Computed values

rhombohedral Na<sub>2</sub>TaNbO<sub>6</sub> (sodium tantalum niobium oxide) (#146) | r2SCAN meta-GGA | computed VBM–CBM gap 3.06 eV
TaSSe (R3m), sheet, 1 layer | PBE+D3(BJ) | computed VBM–CBM gap 0.00 eV; vs observed: bulk TaSSe (1T, P-3m1): band gap = 0 eV (a metal, no gap)
orthorhombic ZrCoH<sub>3</sub> (zirconium cobalt hydride) (#63), (100) surface plane, d<sub>slab</sub> = 3.5 Å | DFT (PBEsol) | computed VBM–CBM gap 0.00 eV
PbFCl-type ZrOS (100), d<sub>slab</sub> = 3.6 Å | rSCAN | computed VBM–CBM gap 2.37 eV
brookite TiO<sub>2</sub> (010) (#61), d<sub>slab</sub> = 13.8 Å | DFT (PBEsol) | computed VBM–CBM gap 2.31 eV; vs observed: bulk TiO2 (brookite, Pbca): band gap = 3.13 eV
orthorhombic MgCuP (magnesium copper phosphide) (#62), (100) surface plane, d<sub>slab</sub> = 6.5 Å | DFT (PBEsol) | computed VBM–CBM gap 0.00 eV
AlBN<sub>2</sub>, (11-20) surface slab, around 7 Å in thickness, indices relative to the ordered structure's axes | PBE0@PBE | computed VBM–CBM gap 4.38 eV
monoclinic NbVO<sub>5</sub> (niobium vanadium oxide) (#8), (010) surface plane, d<sub>slab</sub> = 3.7 Å | PBE0+D3(BJ)-ATM | computed VBM–CBM gap 4.58 eV
BiSbSTe2 (Cm) | HSE06@PBE | computed VBM–CBM gap 0.20 eV
orthorhombic SnCaZn<sub>2</sub>Hf<sub>4</sub>O<sub>12</sub> (#71) | TASK | computed VBM–CBM gap 4.83 eV
monoclinic WSSe (#6), nanosheet, 2-layer | r2SCAN+D3(BJ)-ATM | computed VBM–CBM gap 1.35 eV; vs observed: WSSe (P3m1): optical gap = 1.84 eV (film, 1 layer, photoluminescence band centre)
rhombohedral CoNi intermetallic (#166), (11-20) surface plane, d<sub>slab</sub> = 7.3 Å | r2SCAN+rVV10 | computed VBM–CBM gap 0.00 eV